First-principles data

According to vdW-DF2, Ni3SbSr4 (space group Pmm2) has a density of states within about 0.2 eV of the Fermi level of 0.612 states/eV per atom.

According to GGA-PBEsol, Ni5LiP (space group P4/mmm) (+3% uniaxial strain along [110]) has a density of states within about 0.2 eV of the Fermi level of 1.143 states/eV per atom, a spin polarisation near the Fermi level of -19.90 %, a largest spin moment on one atom of 0.147 μB, an energy relative to the unstrained cell of 5.049 meV/atom and a uniaxial stress, positive in tension of 4.577 GPa.

At the r²SCAN level, SbNO (space group I212121) (-3% uniaxial strain along [001]) shows a mean electron effective mass of 0.44 m_e.

At the PET-OMat-S (machine-learned potential) level, C3MoNbSi (space group P3m1) shows a lowest optical phonon at the zone centre (negative if imaginary) of 57.98 cm⁻¹.

At the r²SCAN level, Fe3InSn2 (space group P6/mmm) (at 16 GPa) shows a density of states within about 0.4 eV of the Fermi level of 0.365 states/eV per atom and a largest spin moment on one atom of 2.162 μB.

According to HSE, CdNb5 (space group Cmmm) has a theoretical band gap of 0.0 eV.

According to r²SCAN, Ga2Al4AsSb5 (space group Pmm2) has a volume of 28 Å³/atom.

At the HSE level, CsAlSe2 (space group Immm) (at 8 GPa) shows a volume of 26 Å³/atom.

At the r²SCAN level, CrMo5 (space group C2/m) shows a lattice constant a of 9.822 Å, a lattice constant b of 3.111 Å, a lattice constant c of 6.214 Å, a density of 9.800 g/cm³, a mean distance to the nearest neighbour of 2.668 Å and a β of the conventional cell of 108.4 °.

According to SG4, SrAu2ZnSn (space group F222) (I-4m2 order) has a density of states within about 0.4 eV of the Fermi level of 0.460 states/eV per atom.

At the DFT-LDA level, Mo2Ru5 (space group R-3m) shows a density of states within about 0.2 eV of the Fermi level of 1.155 states/eV per atom.

According to HSE12s, SiTe3 (space group P4/mmm) has a theoretical band gap of 0.0 eV.

According to r²SCAN, Al3Mo4W (space group I4/mcm) (lattice parameters set to WMo4Si3 values) has a mean distance to the nearest neighbour of 2.511 Å and a mean distance from the Al site to its 10 nearest neighbours of 2.647 Å.

At the HSE level, Sr2CoNbO6 (space group Fm-3m) shows a volume of 12 Å³/atom.

According to GGA-PBEsol, Ni2Si2Zr (space group I4/mmm) (under biaxial strain of -1% in the (100) plane) has a volume of 13 Å³/atom. Experimentally, unstrained Ni2Si2Zr (I4/mmm) has a volume of 13.61 Å³/atom (diffraction).

According to DFT-LDA, GeMn7 (space group Fm-3m) (remark: doubtful: it includes the strain energy of another functional's geometry) has a formation energy of 0.9 eV/atom.

According to HISS, RhTi4Al5 (space group P4/mmm) (remark: without LO-TO splitting) has a highest zone-center phonon frequency of 367 cm-1.

According to r²SCAN+D4, C10H12As2O4 (space group P-1) has a theoretical band gap of 4.2 eV.

According to DD-RSH-CAM, Bi6O12Te (space group R-3) has a theoretical band gap of 4.0 eV.

At the MS2 level, CFeLaN (space group P4/nmm) (at a pressure of 5 GPa) shows a density of states within about 0.2 eV of the Fermi level of 0.373 states/eV per atom.

According to LDA (VWN), AuMgSc (space group P-62m) has a density of states within about 0.2 eV of the Fermi level of 0.929 states/eV per atom.

At the GGA-PBEsol level, scandium monotelluride (space group P6_3/mmc) (under biaxial strain of -1% in the (0001) plane) shows a volume of 24 Å³/atom. As measured, unstrained ScTe (P63/mmc) has a volume of 24.71 Å³/atom (293 K, diffraction).

At the SOGGA11 level, Ag12In3Ni (space group P4/mmm) shows a density of states within about 0.4 eV of the Fermi level of 0.380 states/eV per atom.

According to SevenNet-0 (machine-learned potential), MgTaPd6 (space group P4/mmm) has a volume of 16 Å³/atom.

At the HSE level, Au5Ga3 (space group P4/mmm) shows a formation energy of -0.1 eV/atom.

According to rVV10, PtSe4Te (space group C2/m) has a lowest optical phonon at the zone centre (negative if imaginary) of 67.25 cm⁻¹.

At the DFT-LDA level, Li2CdSiSe4 (space group Pmn21) (remark: doubtful) shows a hole mass (harmonic mean over directions) of 1.266 m_e.

At the GW (G0W0@r²SCAN) level, KLiO4Zn3 (space group Cm) shows a theoretical smallest direct gap of 3.547 eV.

At the r²SCAN level, C5NbSi3Ta (space group P3m1) shows a density of states within about 0.2 eV of the Fermi level of 0.309 states/eV per atom.

At the WC level, copper(I) selenide (space group Pn-3m) shows an elastic constant C11 of 63.66 GPa, an elastic constant C12 of 63.81 GPa and an elastic constant C44 of -2.33 GPa.

According to WC+SOC, Mg6PtRh2 (space group P-3m1) (ε_biax = +2% in the (0001) plane, all other strains zero) has a density of states within about 0.2 eV of the Fermi level of 0.313 states/eV per atom.

According to GGA-PBEsol, InLi2Y2 (space group P4/mbm) has a volume of 23 Å³/atom.